Task: estimate the r²SCAN+rVV10 result for Ba5La3Te8 in R-3m.
Answer: E_f -2.0 eV per atom

Task: estimate the r2SCAN meta-GGA result for Ca2NdTaO6 in Pc.
Answer: E_f -3.4 eV per atom

Task: estimate the r2SCAN meta-GGA result for Y3Ni4Ga4 in Immm.
Answer: E_f -0.6 eV per atom

Q: What does r²SCAN+rVV10 give for Ba5Zn6 in Cmmm?
A: The E_f is -0.2 eV per atom.

Q: What does optB86b-vdW give for RbIrSi in P4/nmm?
A: The E_f is -0.4 eV per atom.

Q: What does r2SCAN meta-GGA give for BaBi2O6 in P-31m?
A: The E_f is -1.5 eV per atom.

Q: What does r²SCAN+U give for Na6Ni3MnSb2O12 in P2?
A: The E_f is -1.8 eV per atom.

Task: estimate the rev-vdW-DF2 result for Ba3ZnGa in Cmcm.
Answer: E_f -0.3 eV per atom

Q: What does r2SCAN meta-GGA give for YNb3O9 in Pmc2_1?
A: The E_f is -3.1 eV per atom.

Q: What does r2SCAN meta-GGA give for Cr2Ru in I4/mmm?
A: The E_f is 0.2 eV per atom.

Q: What does r²SCANh give for BaLu2O4 in Pnma?
A: The E_f is -3.6 eV per atom.

Task: estimate the rev-vdW-DF2 result for K2CO3 (dipotassium carbonate) in P6_3/mmc.
Answer: E_f -1.9 eV per atom
In the lab, K2CO3 (P21/c) shows a formation enthalpy of -1151 kJ/mol, or -1.988 eV/atom (298 K, compiled standard value).

Task: estimate the r²SCAN+rVV10 result for CdSnO3 in Pnma.
Answer: E_f -1.7 eV per atom

Task: estimate the r²SCAN+U result for Ba2Fe3F10 in P21/c.
Answer: E_f -3.2 eV per atom

Task: estimate the PBE0 result for Hf3SnO8 in P1.
Answer: E_f -3.1 eV per atom

Task: estimate the r2SCAN meta-GGA result for Ca7Ge3N2 in C2/m.
Answer: E_f -0.9 eV per atom

Task: estimate the r2SCAN meta-GGA result for Ce2Co15Al2 in R-3m.
Answer: E_f -0.1 eV per atom

Task: estimate the r²SCAN+rVV10 result for Al2S3 (aluminium sulfide) in R-3c.
Answer: E_f -1.2 eV per atom
Experiment gives Al2S3 (P61) a formation enthalpy of -724 kJ/mol, or -1.501 eV/atom (single crystal, 298 K).

Q: What does HSEsol give for CaCdSe2 in P4/nmm?
A: The E_f is -1.4 eV per atom.

Q: What does r²SCAN+rVV10 give for Y2BiSe in R-3m?
A: The E_f is -1.6 eV per atom.

Task: estimate the r2SCAN meta-GGA result for Ba3NiO4 in R3c.
Answer: E_f -2.4 eV per atom

Task: estimate the r²SCAN+rVV10 result for K2PdS2 in Immm.
Answer: E_f -1.1 eV per atom

Q: What does r2SCAN meta-GGA give for SrCdTl in C2/m?
A: The E_f is -0.4 eV per atom.

Task: estimate the r2SCAN meta-GGA result for K2SnS3 (potassium trithiostannate) in P-1.
Answer: E_f -1.1 eV per atom

Q: What does r²SCAN+U give for PbMnO(BO3) in Pnma?
A: The E_f is -2.1 eV per atom.

Task: estimate the r2SCAN meta-GGA result for Sc3SiS2 in Immm.
Answer: E_f -1.7 eV per atom

Task: estimate the r²SCAN+D4 result for tetradymite-type Sb2Te2Se.
Answer: E_f -0.2 eV per atom

Task: estimate the r2SCAN meta-GGA result for MnFeCo2 in Fm-3m.
Answer: E_f -0.2 eV per atom

Q: What does r²SCANh give for Sr6CdHf(BO3)6 in R-3?
A: The E_f is -3.0 eV per atom.

Q: What does r²SCAN+rVV10 give for BiSb2Te3 in P-3m1?
A: The E_f is -0.2 eV per atom.

Q: What does r²SCAN+rVV10 give for Li3Ag2 in P4/mmm?
A: The E_f is -0.1 eV per atom.

Q: What does r²SCANh give for BaW2O6 in Cmcm?
A: The E_f is -2.5 eV per atom.